Simulation summary

crystal; space group; case; functional; remark; energy of formation [eV per atom]; measured
gamma-P3N5; #44; -; DFT-LDA; -; -0.65; P3N5 (phase not stated): formation enthalpy -70.4 kcal/mol (from red P)
Si2CN4; #41; -; PBE+D3; doubtful: it includes the strain energy of another functional's geometry; -0.70; -
ScGaAl2O6; #146; -; DFT (PBE); -; -2.74; -
Pt2NiCu9; P4/mmm; -; DFT (PBE); doubtful: it includes the strain energy of another functional's geometry; -0.03; -
SrCaMg4; P63mc; -; PET-MAD-S 1.6 (machine-learned potential); -; -0.13; -
rutile HfO2; -; -; DFT (r2SCAN); doubtful: it includes the strain energy of another functional's geometry; -3.88; HfO2 (phase not stated): formation enthalpy -271.1 kcal/mol (298 K)
Sb4S3Te3; #8; -; PBE+D3(BJ); -; -0.19; -
Ta2NbN3; #189; -; SevenNet-0 (machine-learned potential); -; -0.97; -
AuAg; R-3m; -; vdW-DF; -; -0.04; Ag0.5Au0.5 (alloy, Fm-3m): formation enthalpy -0.95 kcal/mol (solid solution)
VSnS4; #12; isolated sheet, 1-layer slab; DFT-LDA; -; -0.62; -
Hf5Co4Ni; #123; -; DFT (PBEsol); -; -0.41; -
RbNaO6; #23; -; SevenNet-l3i5 (machine-learned potential); -; -0.59; -
Si2CSn; #8; -; DFT (PBEsol); -; 0.31; -
CdZn3O4; #8; -; PBE+D3(BJ); -; -1.34; -
GaP; -; -; DFT (r2SCAN); doubtful: it includes the strain energy of another functional's geometry; -0.51; formation enthalpy -103.2 kJ/mol (298 K, tin solution calorimetry)
Cd3HgSSe3; #160; -; PET-OMat-S+D3(BJ) (machine-learned potential); -; -0.47; -
ZrSSe; P3m1; sheet, 1 layer; DFT-LDA; -; -1.46; -
Ru2Pt5Ge2Si2; #156; -; MACE-MPA-0 (machine-learned potential); -; -0.31; -
PbFe2S3; Cmcm; -; DFT (PBEsol); -; -0.41; -
TaTiS2Se2; C2/m; sheet, 1 layer; DFT (PBE); doubtful: it includes the strain energy of another functional's geometry; -1.12; -
AlNbO4; #60; -; DFT (PBEsol); -; -2.88; -
MoSi3C4; #215; -; DFT (PBEsol); "not the ground state; doubtful: it includes the strain energy of another functional's geometry"; 0.22; -
HfSnS2Se2; Pm; sheet, 1 layer; DFT-LDA; doubtful: it includes the strain energy of another functional's geometry; -0.86; -
Mo3WSe2Te6; -; isolated sheet; DFT (PBEsol); -; -0.27; -
zinc-blende GaN; F-43m; -; PET-OMat-S+D3(BJ) (machine-learned potential); -; -0.62; GaN (P63mc): formation enthalpy -130 kJ/mol (a quantity whose measured values have been debated)
Cu6Br5Cl; #157; -; DFT (PBE); -; -0.33; -
MgZnSi2N4; #7; -; DFT (PBEsol); -; -1.09; -
HfTiO4; Pmmm; -; DFT-LDA; doubtful: it includes the strain energy of another functional's geometry; -3.53; HfTiO4 (orthorhombic alpha-PbO2 type, disordered, Pbcn): formation enthalpy -2034 kJ/mol (powder, 298 K, oxide-melt solution calorimetry with tabulated oxide enthalpies)
InGaAl2Se6; P1; -; RPBE+D3; -; -0.74; -
HfWN2; P-6m2; -; DFT-LDA; -; -1.27; -
Al2SiO5; Pnnm; -; DFT (PBE); -; -2.95; formation enthalpy -2591.9 kJ/mol (andalusite, 298 K, calorimetry)
Cs2KScH6; #225; -; MACE-MPA-0 (machine-learned potential); -; -0.36; -